crystal  space group  system  method  result  lab value
zinc-blende gallium monoarsenide  -  -1.5% uniaxial strain along [110]  GFN1-xTB (tight binding)  strain energy E_s 1.379 meV atom⁻¹; tension-positive uniaxial stress -1.237 GPa  -
gamma-zirconium monohydride  -  +1.5% shear strain between [001] and [100]  DFT-PBE  density of electronic states g(E) within roughly 0.2 eV on either side of the Fermi level 0.543 states/eV per atom; ⟨v_F⟩ 3.109 10⁵ m/s; free-carrier plasma energy averaged over all directions 3.969 eV; orientationally averaged ρλ figure of merit 12.97 10⁻¹⁶ Ω m²; strain energy E_s 0.431 meV atom⁻¹; shear stress 0.717 GPa  -
2H-SnS2  P-3m1  +1.5% biaxial strain in the (0001) plane  PBE+D3(BJ)  m_h* (harmonic average over directions) 0.442 m_0; G_Hill 22.43 GPa; Hill-averaged Young's modulus 54.92 GPa; second-order elastic constant C11 114.7 GPa; second-order elastic constant C12 28.98 GPa; second-order elastic constant C13 13.80 GPa  -
B1 zirconium(IV) carbide  -  +1.12% shear strain between [110] and [001]  DFT (r2SCAN)  density of electronic states g(E) within roughly 0.2 eV on either side of the Fermi level 0.133 states/eV per atom; free-carrier plasma energy averaged over all directions 3.250 eV; orientationally averaged ρλ figure of merit 31.72 10⁻¹⁶ Ω m²; strain energy E_s 0.846 meV atom⁻¹; shear stress 1.855 GPa  -
CuAu-ordered GaAlN₂  P4̄m2  +2.4% biaxial strain in the (001) plane, other dimensions held  DFT (LDA)  m_h* (harmonic average over directions) 0.517 m_0; strain energy E_s 16.18 meV atom⁻¹; mean biaxial stress (tension positive) 9.991 GPa  -
Zr₂Ga  I4/mcm  -  DFT (r2SCAN)  density of electronic states g(E) within roughly 0.2 eV on either side of the Fermi level 0.889 states/eV per atom; free-carrier plasma energy averaged over all directions 4.118 eV; basal-plane Drude plasma energy ħω_p 3.588 eV; Drude plasma frequency for light polarized along c 5.012 eV; orientationally averaged ρλ figure of merit 12.27 10⁻¹⁶ Ω m²; ab-plane ρ × λ 14.99 10⁻¹⁶ Ω m²  -
SiC  P63/mmc  -  DFT-PBEsol  atomic volume 8.3 Å^3/atom  SiC (R3m): volume = 10.33 Å³/atom (diffraction)
CsCl-type RuGa  -  at 3 GPa  PET-MAD-S 1.6 (machine-learned potential)  atomic volume 13.3 Å^3/atom  RuGa (Pm-3m) at ambient pressure: volume = 13.64 Å³/atom (diffraction)